Simulation summary

1. Ag<sub>2</sub>GeS<sub>3</sub> (Cc, monoclinic), +3% (001) biaxial strain: optB86b-vdW calculated minimum direct energy gap 0.333 eV [observed: unstrained Ag2GeS3 (Cmc21): smallest direct gap 2.13 eV (powder, UV-vis diffuse reflectance)]
2. La<sub>2</sub>YScO<sub>6</sub> (P2<sub>1</sub>/c, monoclinic): HSEsol calculated minimum direct energy gap 6.123 eV
3. Ca<sub>2</sub>Ti<sub>2</sub>S<sub>3</sub>O<sub>3</sub> (Fmm2, orthorhombic): AM05+U calculated minimum direct energy gap 0.942 eV
4. Mg2ZrTiN4 (P2/m): HSE calculated minimum direct energy gap 1.554 eV
5. C<sub>6</sub>H<sub>6</sub>O<sub>7</sub> (P2<sub>1</sub>2<sub>1</sub>2<sub>1</sub>, orthorhombic): DD-r2SCANH calculated minimum direct energy gap 9.063 eV
6. Pb<sub>2</sub>SnSTe<sub>2</sub> (I4/mmm, tetragonal), under 4.5 GPa: HSE calculated minimum direct energy gap 0.262 eV
7. Zr3Si5C8 (P3m1): HSE calculated minimum direct energy gap 1.477 eV
8. LuBiK<sub>2</sub>F<sub>8</sub> (P4/mmm, tetragonal): HSE calculated minimum direct energy gap 6.876 eV
9. Cs<sub>2</sub>Cu<sub>2</sub>Cd<sub>2</sub>Se<sub>3</sub>S (Cm, monoclinic), uniaxial strain ∥ [100]: +1.5%: HSE calculated minimum direct energy gap 3.164 eV, hole conductivity effective mass (directional harmonic mean) 1.087 m_e, strain energy E<sub>s</sub> 0.467 meV atom⁻¹, uniaxial tensile stress (negative in compression) 0.324 GPa
10. Mg2Cd2ZnS5 (Imm2): HSE calculated minimum direct energy gap 3.112 eV, median energy of optical transitions 7.543 eV
11. NaLiZnTe<sub>2</sub> (P3m1, trigonal), +1.5% (0001) biaxial strain: ωB97X calculated minimum direct energy gap 5.745 eV
12. perovskite SrBiO<sub>3</sub>, shear strain of +1.5% between the [100] and [010] directions: B3LYP calculated minimum direct energy gap 2.653 eV
13. chalcopyrite silver aluminum selenide, uniaxial strain ∥ [110]: -0.8%: HSE calculated minimum direct energy gap 2.359 eV, median energy of optical transitions 6.626 eV, strain energy E<sub>s</sub> 0.302 meV atom⁻¹, uniaxial tensile stress (negative in compression) -0.455 GPa [observed: unstrained AgAlSe2 (I-42d): band gap 2.5 eV]
14. Ge<sub>2</sub>SeTe (Cm, monoclinic), +3% (001) biaxial strain: HSE calculated minimum direct energy gap 1.073 eV, strain energy E<sub>s</sub> 7.345 meV atom⁻¹, average in-plane stress (tensile positive) 1.536 GPa
15. Ta3NbO10 (Cm), -1.6% biaxial strain in the (001) plane: GW (G₀W₀@r2SCAN) calculated minimum direct energy gap 4.017 eV
16. delta-vanadyl phosphate, uniaxial strain ∥ [001]: +2%: GW (G₀W₀@r2SCAN) calculated minimum direct energy gap 3.867 eV